We ran LDA on CsCeO2 (space group P4/mmm) (-1% uniaxial strain along [001]) and found that its mean Fermi velocity is 1.110 10⁵ m/s, its largest spin moment on one atom is 0.215 μB, its energy relative to the unstrained cell is 0.408 meV/atom and its uniaxial stress, positive in tension is -0.435 GPa.
We ran LDA on titanium dichloride (TiCl₂) (space group P3̄m1) (under 1.5 GPa) and found that its computed band gap is 0.00 eV.
We ran PBEsol on Co₈NbTi₂W (space group Pmm2) ((010) biaxial strain, ε = -1%) and found that its longest distance from W to its first shell of neighbours is 2.834 Å and its strain normal to the (010) plane is 0.736 %.
We ran PET-OMAD-S (machine-learned potential) on PbMgSSe (space group Pmm2) and found that its volume is 25.0 Å³/atom.
Experimentally, unstrained ScAlO3 (Pnma) has a volume of 9.30 Å³/atom (293 K, diffraction). We ran PET-OMat-S (machine-learned potential) on scandium aluminate perovskite ((010) biaxial strain, ε = -1.5%) and found that its volume is 9.4 Å³/atom.
We ran SevenNet-0+D3(BJ) (machine-learned potential) on GeO₄Si (space group Imm2) and found that its volume is 8.7 Å³/atom.
When Ge₃N₈Si₃ (space group Pm) ((001) biaxial strain, ε = -2.25%) is calculated with r2SCAN, the computed band gap is 4.04 eV.
When Hg₂La (space group P6/mmm) (with the lattice vectors of LaGa₂) is calculated with LDA, the density of states within about 0.2 eV of the Fermi level is 1.085 states/eV per atom and the mean Fermi velocity is 4.047 10⁵ m/s.
When Pb2CrGaO5 (space group Ima2) is calculated with r2SCAN, the largest spin moment on one atom is 2.860 μB.
We ran PBE on IMnNiP (space group P3m1) (with the lattice vectors of MnZnPI) and found that its density of states within about 0.2 eV of the Fermi level is 0.652 states/eV per atom, its mean Fermi velocity is 2.842 10⁵ m/s, its spin polarisation near the Fermi level is 9.22 % and its largest spin moment on one atom is 4.008 μB.
We ran GFN1-xTB (tight binding) on MoNbS₈W₂ (space group Imm2) (uniaxial ε_[001] = -4.5%, ε⊥ = 0) (remark: doubtful: the average over energy may be far from the value at the Fermi level itself, and can even change the other way) and found that its density of states within about 0.4 eV of the Fermi level is 0.361 states/eV per atom.
When WMoSe4 (space group P-6m2) is calculated with PBE+D3(BJ), the electron effective mass is 0.49 m_e.
We ran GW (G0W0 from PBE) on HfSnS2Se2 (space group P3m1) (+2% biaxial strain in the (0001) plane, other dimensions held) and found that its computed band gap is 0.97 eV.
When hafnium germanate (HfGeO₄) (space group I4̄m2) (with the lattice vectors of HfSiO₄) is calculated with LDA (remark: without LO-TO splitting), the highest zone-center phonon is 866 cm-1.
We ran PBEsol on Cr₂MoO₉ (space group P4/mmm) and found that its lattice constant a is 3.671 Å, its lattice constant c is 10.91 Å, its density is 3.884 g/cm³, its mean distance to the nearest neighbour is 1.812 Å, its shortest distance from Mo to its first shell of neighbours is 1.835 Å and its longest distance from Mo to its first shell of neighbours is 1.896 Å.
When NbTiMo2 (space group Fm-3m) (on the lattice of NbWMo2) is calculated with PBE, the density of states within about 0.2 eV of the Fermi level is 1.101 states/eV per atom and the mean Fermi velocity is 5.051 10⁵ m/s.